Computed values

r2SCAN run on tetragonal Na₃PaF₈ [I4/mmm, No. 139], -1.2% [001] uniaxial strain finished: mean lateral strain ε_lat = 0.228 %
PET-OMat-S (machine-learned potential) run on trigonal ordered InP₀.₇₅Sb₀.₂₅ [P3m1, No. 156] finished: lowest zone-center optical phonon frequency (negative if imaginary) = 31.76 cm⁻¹
LDA run on tetragonal TiAl₂ [I4/mmm, No. 139] finished: volume per atom = 15.3 Å3/atom [experimental value: TiAl2 (Cmmm): volume 16.09 Å³/atom (diffraction)]
PBE+D3(BJ) run on trigonal TaWS₃Se [P3m1, No. 156], +2% (0001) biaxial strain finished: density of electronic states g(E) within roughly 0.2 eV on either side of the Fermi level = 0.421 states/eV per atom, elastic strain energy = 11.34 meV per atom, average in-plane stress (σxx + σyy)/2 (tensile > 0) = 4.873 GPa
r2SCAN run on hexagonal Fe₂Re [P6₃/mmc, No. 194] finished: density of electronic states g(E) within roughly 0.4 eV on either side of the Fermi level = 1.032 states/eV per atom, electron spin polarization in an energy window around EF = -18.07 %, maximum local spin moment = 2.446 Bohr magnetons
PBEsol run on cubic CoFe₂O₄ [F-43m, No. 216] finished: density of electronic states g(E) within roughly 0.4 eV on either side of the Fermi level = 0.974 states/eV per atom, electron spin polarization in an energy window around EF = -14.96 %, maximum local spin moment = 3.377 Bohr magnetons
PET-OMat-S (machine-learned potential) run on orthorhombic ordered In₀.₅Ga₀.₅P₀.₇₅Sb₀.₂₅ [Amm2, No. 38] finished: E_form = -0.21 eV per atom
PET-OMAD-S (machine-learned potential) run on orthorhombic CoNiGe₂ [Pmn2₁, No. 31], +2% biaxial strain in (001), no Poisson relaxation finished: elastic strain energy = 11.40 meV per atom, average in-plane stress (σxx + σyy)/2 (tensile > 0) = 6.775 GPa
PBEsol run on orthorhombic TiRuSi [Pnma, No. 62] finished: calculated density = 6.917 g/cc, nearest-neighbor distance averaged over all atoms = 2.476 Å, lattice parameter a = 6.030 Å, b lattice parameter = 3.928 Å, unit-cell parameter c = 7.178 Å, mean Ru-site bond distance (CN = 12) = 2.710 Å
PBEsol run on SnSSe, 2D sheet (remark: doubtful) finished: valence band maximum below the vacuum level = 5.57 eV
PBE+D3(BJ) run on InGa3S4 [P3m1] finished: electron band mass = 0.18 m₀
PBE run on HfGeO4 [Cmmm], +1.5% uniaxial strain along [010] finished: elastic strain energy = 3.249 meV per atom, uniaxial stress σ (positive in tension) = 6.445 GPa
PBEsol run on tetragonal Co₂ZrSi₂ [I4/mmm, No. 139], +1.5% [001] uniaxial strain finished: calculated band gap Eg = 0.00 eV
PBEsol run on Ba2F2ClI [P4mm], -0.5% uniaxial strain along [110] (remark: without LO-TO splitting) finished: maximum zone-center phonon frequency (no LO-TO splitting) = 275 cm⁻¹
PBE+U run on CsFe2O3 [C2/m] finished: E_form = -1.51 eV per atom
PET-OMAD-S (machine-learned potential) run on cubic Sc₃TiN₄ [Pm-3m, No. 221], +1.5% (110) biaxial strain finished: elastic strain energy = 7.786 meV per atom, average in-plane stress (σxx + σyy)/2 (tensile > 0) = 7.474 GPa